TaNb5AsP5 (P1) | r2SCAN | lattice constant a 3.358 Å | lattice constant b 3.358 Å | lattice constant c 17.40 Å
LiTaO$_{3}$ (lithium metatantalate) (Cmcm) | PBEsol | energy of formation -2.60 eV/atom; vs experiment: LiTaO3 (rhombohedral, R3c): formation enthalpy -1416 kJ/mol (powder, 298 K, oxide melt solution calorimetry with thermochemical cycle)
TaSnSSe$_{3}$, bismuth on the selenium site (BiSe) (next to 1 Sn and 2 Ta) in a sheet, 8.33% Bi substitution | HSE06 (remark: doubtful) | work function 5.35 eV
Al$_{3}$PAs$_{2}$ (100) surface (C2), 17.8 Å thick | PBEsol | surface energy 0.89 J/m2
rubidium sodium oxide (RbNaO) (P4/nmm), (100) slab, 8.1 Å thick | BLYP+D3(BJ) (remark: doubtful: it includes the strain energy of another functional's geometry) | surface energy 1.05 J/m2
Ba$_{9}$SrCa$_{2}$ intermetallic (P4/mmm), neutral carbon interstitial (C$_\text{i}$), supercell size: 24 atoms | r2SCAN | largest shift of a host atom 0.581 Å
zincblende zinc polonide (110) surface, 6.7 Å thick | PBEsol | ionization energy 4.77 eV
chromium gallium selenide (CrGaSe$_{3}$) (Cc) | LDA | largest spin moment on one atom 3.315 μB
titanium selenide (Ti$_{2}$Se$_{3}$) (R$\bar{3}$c) | MACE-MPA-0 (machine-learned potential) | energy of formation -1.12 eV/atom
barium rhodium germanide (BaRh$_{6}$Ge$_{4}$) (P$\bar{6}$m2), neutral nitrogen interstitial (N$_\text{i}$), supercell size: 33 atoms | r2SCAN+SOC | density of states within about 0.4 eV of the Fermi level 0.388 states/eV per atom
barium cobalt gold phosphide (BaCoAuP) (P4/nmm), (100) slab, 3.8 Å thick | PBEsol+DMFT | largest lasting moment of a d shell in the paramagnet 0.153 μB | largest instantaneous moment of a d shell 1.365 μB | mass enhancement of the quasiparticles 1.210
ScNi2Al (Fm-3m) | optB86b-vdW (remark: doubtful: it includes the strain energy of another functional's geometry) | energy of formation -0.65 eV/atom
hafnium titanium nitride (Hf$_{3}$TiN$_{4}$) (P4/mmm) | r2SCAN | lattice constant a 3.163 Å | lattice constant c 8.928 Å
CrNi$_{4}$ intermetallic (I4/m) | PBEsol | energy of formation -0.03 eV/atom
zirconium vanadium telluride (Zr$_{3}$VTe$_{8}$) (R$\bar{3}$m) | rMS-RPBEl | density of states within about 0.4 eV of the Fermi level 0.411 states/eV per atom | spin polarisation near the Fermi level 39.08 % | largest spin moment on one atom 1.829 μB
AgIn$_{4}$ intermetallic (I4/m), (110) slab, 14.6 Å thick | HSE06 | calculated band gap 0.00 eV
Ni5GaSe8 (I-4m2), neutral Se vacancy (next to 4 Ni), 28-atom cell | PBEsol | density of states within about 0.4 eV of the Fermi level 0.625 states/eV per atom
CsRbMgSn (Amm2), neutral Mg-on-Sn antisite (site 1 of 2), 32-atom cell, from the pure elements | r2SCAN | defect formation energy 2.08 eV
Rb$_{2}$TcCl$_{6}$ (rubidium hexachlorotechnetate) (Fm$\bar{3}$m), sulfur on the chlorine site (SCl), 1 out of 24 | r2SCAN+SOC | density of states within about 0.4 eV of the Fermi level 0.739 states/eV per atom
Pt2Ag3 (R-3m) | HSE12s | calculated band gap 0.00 eV
CaLaPd$_{4}$Ga$_{2}$ intermetallic (P$\bar{6}$m2) | PBEsol | bulk modulus 80 GPa
hexagonal ZrO (P-62m), In substituting for Zr (6-fold site), 1 in 18 | HSE06 | substitution energy 4.56 eV
SrNi2Mg3 (P6/mmm) | PET-OMat-S (machine-learned potential) | elastic constant C44 36.43 GPa | Poisson's ratio (Hill average) 0.273 | longitudinal speed of sound in a polycrystal 4.780 km/s | transverse speed of sound in a polycrystal 2.673 km/s | elastic Debye temperature 322.4 K
2H-niobium(IV) selenide | r2SCAN+D3(BJ) | lattice constant a 3.460 Å | lattice constant c 12.56 Å; vs experiment: a = 3.44 Å (2H (C27))
NbSiSb (100) surface (P4/nmm), 9.1 Å thick | AM05 (remark: doubtful: it includes the strain energy of another functional's geometry) | surface energy 1.86 J/m2
Zr3AlC2 MAX phase (P63/mmc), Ga substituting for Al, 1 in 6 | HSE06 | substitution energy -0.29 eV
Pt$_{3}$Pd$_{7}$ intermetallic (C2/m), (100) slab, 20.6 Å thick | MS-PBEl | density of states within about 0.2 eV of the Fermi level 1.850 states/eV per atom
Cd$_{2}$ZnSSe$_{2}$ (Pm), neutral cadmium vacancy (VCd) (site 2 of 4), supercell size: 48 atoms | BEEF-vdW (remark: doubtful: the moment doesn't fit the electron count, so bands are partly filled on this k-mesh) | net spin moment of the cell 0.748 μB | largest spin moment on one atom 0.097 μB
iron silicide (Fe$_{5}$Si) (P$\bar{3}$m1), (11$\bar{2}$0) slab, 5.9 Å thick | HSE06 | net moment 2.32 μB/atom
TiNb$_{10}$ intermetallic (C2/m), (001) slab, 18.5 Å thick | HISS | density of states within about 0.2 eV of the Fermi level 1.071 states/eV per atom
Ru$_{5}$Ir intermetallic (P$\bar{6}$2m), (10$\bar{1}$0) slab, 4.0 Å thick | r2SCAN | work function 4.37 eV
palladium tin sulfide (PdSnS) (Pca2$_{1}$), (010) slab, 12.2 Å thick | SCAN+rVV10 (remark: doubtful: this method may have relaxed the cell to another structure than the given one) | ionization energy 4.86 eV